Calculated properties

Crystal; Space group; Case; Theory; Result; lab value
Ag2CdGeSe4; C2; -; DFT (PBEsol); atomic volume 25.7 Å³ per atom; -
tetragonal lithium indate (LiInO2); #123; P4/mmm before relaxation; MACE-MPA-0 (machine-learned potential); E_f -1.45 eV atom⁻¹; -
HfZrGe2O8; I-4; -; MACE-MPA-0+D3(BJ) (machine-learned potential); "G_Hill 94.47 GPa; VRH Young's modulus 247.9 GPa; second-order elastic constant C11 400.1 GPa; second-order elastic constant C12 152.7 GPa; second-order elastic constant C13 141.4 GPa; second-order elastic constant C33 318.6 GPa"; -
zincblende beryllium selenide; #216; -; DFT (r2SCAN); "G_Hill 56.35 GPa; VRH Young's modulus 137.0 GPa; second-order elastic constant C11 134.5 GPa; second-order elastic constant C12 53.09 GPa; second-order elastic constant C44 70.07 GPa"; -
orthorhombic ordered W0.5Mo0.5N; #25; +1.5% uniaxial deformation along [100]; DFT (r2SCAN); "unit-cell parameter a 2.903 Å; b lattice parameter 2.858 Å; cell parameter along the c axis 4.955 Å; crystallographic density D_x 12.43 g/cm3; mean nearest-neighbour distance 2.173 Å; minimum first-shell coordination distance d_min of Mo 2.193 Å"; -
D022 VPt3; #139; under uniaxial strain of -3% in the [110] direction, other dimensions fixed; optB88-vdW; net magnetic moment μ 0.13 μB/atom; unstrained VPt3 (I4/mmm): saturation moment per atom 0.025 μB (4.2 K, high-field magnetization to 150 kOe)
rhombohedral Ir4Cd; #166; ε_biax = -0.75% in the (0001) plane; vdW-DF; atomic volume 15.8 Å³ per atom; -
tetragonal CsRbSn2Br6; #123; -; LAK; harmonic average of the effective mass of holes over crystal directions 0.098 m_0; -
MgZn2Se3; P3m1; -; MACE-MPA-0 (machine-learned potential); K_0 52 GPa; -
orthorhombic CSi2O6; #21; -; SCAN; calculated band gap E_g 6.42 eV; -
cubic hafnium(IV) carbide (HfC); #225; fixed TaC cell; MACE-MPA-0 (machine-learned potential); K_0 410 GPa; unstrained HfC (Fm-3m): bulk modulus 242 GPa (room-temperature experiment of Brown et al. 1966)
orthorhombic ordered Sn0.5Ge0.5Te2; #65; -; DFT (PBE); "crystallographic density D_x 5.732 g/cm3; mean nearest-neighbour distance 2.866 Å; unit-cell parameter a 9.544 Å; b lattice parameter 9.713 Å; cell parameter along the c axis 4.386 Å; mean Te-site bond distance (CN = 3) 2.906 Å"; -